ordered InSe0.5S0.5 (R3m, no. 160), sheet, 3 layers
functional: LDA
remark: doubtful
electron affinity: 5.35 eV

Ga3P2As (Imm2, no. 44), (010)-oriented surface, 11.8 Å film
functional: PBE
electron affinity: 4.09 eV

rock-salt CaSe (Fm-3m, no. 225), (001)-oriented surface, 17.9 Å film
functional: PBE
electron affinity: 2.64 eV
observed: CaSe (Fm-3m): electron affinity 2.32 eV (temperature dependence of conductivity and thermionic emission)

KO4I (I41/a, no. 88), (001)-oriented surface, 9.7 Å film
functional: PBE0@PBE
electron affinity: 4.17 eV

Cd2Be2S3Te (P3m1), (11-20) surface, 7.8 Å film
functional: PBE
electron affinity: 3.72 eV

diamond cubic Si (Fd-3m), (111) surface, 6.3 Å film, hydrogen-capped
functional: PBEsol
electron affinity: 3.57 eV

GaAl2As3 (Imm2, no. 44), (010)-oriented surface, 12.2 Å film
functional: HSE06@PBE
electron affinity: 3.83 eV

MoSeTe (C2/m, no. 12), sheet, 1 layer
functional: LDA
electron affinity: 4.05 eV

ordered Sc0.8Al0.2N (I4/mmm, no. 139), (110)-oriented surface, 8.8 Å film
functional: PBEsol
electron affinity: 3.28 eV

beta-InSe (P63/mmc, no. 194), sheet, 1 layer
functional: HSE06@PBE
electron affinity: 4.13 eV
observed: InSe (layered, R3m): electron affinity 4.45 eV (few layers)

TlAs, (110) film, about 9 Å thick
functional: r2SCAN+D3(BJ)
electron affinity: 4.49 eV

CdZnPF (P-6m2, no. 187), (11-20)-oriented surface, 8.1 Å film
functional: revPBE
electron affinity: 3.87 eV